First-principles data

InGaPAs in Pmm2
functional: M08-SO
calculated smallest direct gap: 2.702 eV

orthorhombic SO₂Cl₂ in Fdd2, orthorhombic
functional: HSE06+D3(BJ)
calculated smallest direct gap: 5.912 eV

monoclinic MgC₂ in C2/m, monoclinic
functional: WC
calculated smallest direct gap: 3.619 eV

hexagonal CdO in P6₃mc, hexagonal
functional: SCAN
remark: doubtful: the gap is so narrow that the bands may be crossed or inverted
calculated smallest direct gap: 0.022 eV
observed: CdO (Fm-3m): smallest direct gap 2.28 eV (100 K, thermoreflectance)